Computed values

When Y₄PdAu₂Zn (R3̄m) is calculated with HSE06 hybrid DFT, the volume is 22.8 Å³/atom.
When CoNiAu₂Sn₈ (Fmmm) is calculated with r2SCAN meta-GGA, the volume is 22.4 Å³/atom.
We ran DFT (PBEsol) on Hf4Mn (Ibam) and found that its volume is 19.7 Å³/atom.
When NbRuCo₄ (F4̄3m) is calculated with DFT-LDA (remark: doubtful), the volume is 11.5 Å³/atom.
When CdZn₅SSe₅ (P3m1) is calculated with r2SCAN meta-GGA, the volume is 23.2 Å³/atom.
We ran PET-OMat-S (machine-learned potential) on LaCoNb2O7Br (P4/mmm) (+0.75% biaxial strain in the (001) plane) and found that its volume is 15.6 Å³/atom.
We ran r2SCAN meta-GGA on CsTaAs₂O₈ (C2/m) (biaxially strained by +0.5% in the (010) plane) and found that its volume is 18.1 Å³/atom.
When CaPt₂AlSn (P4/nmm) (uniaxially strained by +1% along [110]) is calculated with DFT (PBEsol), the volume is 20.0 Å³/atom.
When Nb2V2Pt (Pm) (Pm order with 55% unlike pairs) is calculated with DFT (PBEsol), the volume is 15.2 Å³/atom.
When PdAu (R3̄m) is calculated with r2SCAN meta-GGA, the volume is 16.2 Å³/atom.
We ran HSE06 hybrid DFT on MgAl₂B₆ (P6/mmm) and found that its volume is 8.7 Å³/atom.
In the lab, CeS (Fm-3m) shows a volume of 24.11 Å³/atom (diffraction). We ran r2SCAN meta-GGA on B1 cerium monosulfide and found that its volume is 23.0 Å³/atom.
We ran rev-vdW-DF2 on Pb5Sn3 (P4/mmm) and found that its volume is 32.2 Å³/atom.
When Pb₄SnSe₃Te₂ (I4mm) (biaxially strained by +1% in the (001) plane) is calculated with r2SCAN meta-GGA, the volume is 32.0 Å³/atom.
When NbGeO₄ (I4̄) is calculated with r2SCAN+D3(BJ)-ATM, the volume is 20.8 Å³/atom.
We ran DFT (PBEsol) on K2Li2SeTe (P4mm) and found that its volume is 26.5 Å³/atom.
When Rb₂ZnSnTe₄ (I4̄2m) (uniaxially strained by -1.5% along [001]) is calculated with HSE06 hybrid DFT, the volume is 36.0 Å³/atom.
When SnPtS₄ (P4̄m2) is calculated with MACE-MPA-0 (machine-learned potential), the volume is 22.4 Å³/atom.
We ran SCAN+rVV10 on K₆AsBi (P6̄m2) (biaxially strained by -0.5% in the (101̄0) plane) and found that its volume is 40.0 Å³/atom.
When Fe6SnGe (P4/mmm) is calculated with MACE-MPA-0 (machine-learned potential), the volume is 13.0 Å³/atom.
When Fe2PtNi4 (Imm2) is calculated with r2SCAN meta-GGA, the volume is 11.8 Å³/atom.
When Zn₂Ge₂PAs₃ (P1) is calculated with r2SCAN meta-GGA, the volume is 22.0 Å³/atom.
Experiment gives C7H7NO2S4 (P21/c) at ambient pressure a volume of 11.97 Å³/atom (100 K, diffraction). We ran rVV10 on C7H7NO2S4 (P21/c) (at 3 GPa) and found that its volume is 10.6 Å³/atom.
When RhAl (P213) is calculated with HISS+SOC, the volume is 13.5 Å³/atom.
When Lu₂PBi (P4/nmm) is calculated with r2SCAN+SOC, the volume is 28.5 Å³/atom.
When HgCdZn₂TeSe₃ (Pm) is calculated with SevenNet-0 (machine-learned potential), the volume is 28.3 Å³/atom.
We ran HSE06+D3(BJ) on Pt3SSe5 (P31m) (+0.5% uniaxial strain along [11-20]) (remark: doubtful: it relaxed to a cell whose proportions differ from the given one's by over 8%) and found that its volume is 18.7 Å³/atom.
When FeP₃O₇ (C222₁) is calculated with DFT (PBEsol) (remark: not the ground state; doubtful), the volume is 10.0 Å³/atom.
When RbNiO₆I (P312) (at 6 GPa) is calculated with r2SCAN meta-GGA, the volume is 14.0 Å³/atom.
When copper metavanadate (P1̄) is calculated with PET-OMat-S (machine-learned potential), the volume is 13.7 Å³/atom.
When Mg₃Gd₂Co₂ (C2/m) is calculated with DFT (PBEsol), the volume is 20.3 Å³/atom.
We ran DFT (PBEsol) on CuNbSe₃ (R3̄) and found that its volume is 19.7 Å³/atom.